{"formula": "bismuth oxytelluride (Bi2O2Te)", "sg": "I4/mmm, tetragonal", "case": "(001)-plane biaxial strain: +1.6%", "xc": "LDA", "electronic DOS in a window of about ±0.2 eV centered on the Fermi energy [states/eV per atom]": 0.069}
{"formula": "ordered Cd0.5Zn0.5SiSb0.5P1.5", "sg": "P1, triclinic", "case": "at 2 GPa", "xc": "HSE06", "calculated minimum direct band gap [eV]": 1.571}
{"formula": "delafossite AgAlO2", "sg": "R-3m", "case": "-1.6% biaxial strain in the (0001) plane", "xc": "PBEsol", "lowest zone-centre optic mode frequency (negative when imaginary) [cm⁻¹]": 95.37, "lattice thermal conductivity at 300 K, averaged over x, y and z [W/mK]": 55.50, "basal-plane (⊥ c) lattice thermal conductivity at T = 300 K [W/mK]": 61.54, "c-axis lattice thermal conductivity at 300 K [W/mK]": 43.42, "average κL at 300 K (isotopically pure) [W/mK]": 56.23}
{"formula": "Pd3La2Ge", "sg": "R-3m, rhombohedral", "xc": "r2SCAN", "electronic DOS in a window of about ±0.2 eV centered on the Fermi energy [states/eV per atom]": 0.670}
{"formula": "PtS2Cl2", "sg": "C2/m, monoclinic", "case": "+1.6% strain applied along the [010] axis", "xc": "r2SCAN+D3(BJ)", "lowest zone-centre optic mode frequency (negative when imaginary) [cm⁻¹]": 103.4}
{"formula": "SnGaMn", "sg": "I4mm, tetragonal", "case": "biaxially strained by +1.5% in the (001) plane, cell otherwise fixed", "xc": "PBEsol", "electronic DOS in a window of about ±0.4 eV centered on the Fermi energy [states/eV per atom]": 0.654, "frequency of the highest optical mode at Γ in the computed cell [cm⁻¹]": 201.6, "largest local spin magnetic moment μ_spin [Bohr magnetons]": 2.749, "strain energy Es [meV atom⁻¹]": 3.869, "mean in-plane normal stress in the tension-positive convention [GPa]": 2.399}
{"formula": "La2NbVO8", "sg": "I-4m2", "xc": "WC", "calculated energy band gap [eV]": 3.5}
{"formula": "HfZrCN", "sg": "Pmma", "xc": "HSE06", "calculated energy band gap [eV]": 0.0}
{"formula": "α-Bi2SeO5", "sg": "Aem2", "xc": "r2SCAN+D3(BJ)", "remark": "without LO-TO splitting", "highest-frequency Γ mode without LO–TO splitting [cm⁻¹]": 819}
{"formula": "ZrAgZnIn", "sg": "P4mm", "xc": "HISS", "lowest zone-centre optic mode frequency (negative when imaginary) [cm⁻¹]": 87.81}
{"formula": "Au2BaSb2", "sg": "P2_1/m, monoclinic", "xc": "PET-OMat-S (machine-learned potential)", "lowest zone-centre optic mode frequency (negative when imaginary) [cm⁻¹]": 24.36}
{"formula": "GaB4As3PSb", "sg": "P1, triclinic", "xc": "r2SCAN+rVV10+SOC", "formation enthalpy [eV per atom]": -0.1}
{"formula": "MgY3C", "sg": "Pm-3m", "case": "+3% uniaxial strain along [110], other dimensions held", "xc": "r2SCAN", "mean nearest-neighbour distance [Å]": 2.719, "minimum distance from Y to its nearest neighbors [Å]": 2.497, "d_max from Y to its first coordination shell [Å]": 2.534}
{"formula": "ReMoS3Te", "sg": "P3m1, trigonal", "xc": "r2SCAN+D3(BJ)", "mean atomic volume [Å³ per atom]": 19}
{"formula": "BeHgS2", "sg": "Pmc21", "xc": "SCAN+rVV10", "calculated energy band gap [eV]": 1.5}
{"formula": "Ti3PtB4", "sg": "Pmmm", "xc": "vdW-DF-cx", "calculated energy band gap [eV]": 0.0}
{"formula": "YPd2Sn", "sg": "Fm-3m", "case": "at 10 GPa", "xc": "PBEsol", "lowest zone-centre optic mode frequency (negative when imaginary) [cm⁻¹]": 89.96, "electron-phonon mass enhancement parameter λ": 0.907, "electron mean free path λ (300 K) [nm]": 2.867, "experiment": "YPd2Sn (Fm-3m) at ambient pressure: electron–phonon coupling constant 0.7 (polycrystal, by McMillan's formula, inverted McMillan formula from Tc and the Debye temperature)"}
{"formula": "Hf2SnO6", "sg": "P-31m", "xc": "SevenNet-l3i5 (machine-learned potential)", "formation enthalpy [eV per atom]": -2.8}
{"formula": "Ir2In3", "sg": "P-3m1", "xc": "PET-OMat-S (machine-learned potential)", "lowest zone-centre optic mode frequency (negative when imaginary) [cm⁻¹]": 82.85}
{"formula": "Zn2AgCuRb2Se4", "sg": "C2/m, monoclinic", "case": "-2.4% uniaxial deformation along [100], cell otherwise fixed", "xc": "MACE-MPA-0+D3(BJ) (machine-learned potential)", "strain energy Es [meV atom⁻¹]": 2.246, "uniaxial stress σ (positive in tension) [GPa]": -1.173}
{"formula": "LuAlO3", "sg": "R-3c", "xc": "PBEsol", "formation enthalpy [eV per atom]": -3.3}
{"formula": "B2 ZrCo", "xc": "AM05", "remark": "not the ground state", "mean atomic volume [Å³ per atom]": 15, "experiment": "volume 16.29 Å³/atom (diffraction)"}
{"formula": "Sn2CdIBr5", "sg": "Cm, monoclinic", "xc": "rVV10", "electron effective mass [m_0]": 0.46}
{"formula": "Be2Cd3S4Te", "sg": "R3m, rhombohedral", "xc": "mBJ", "calculated energy band gap [eV]": 2.2}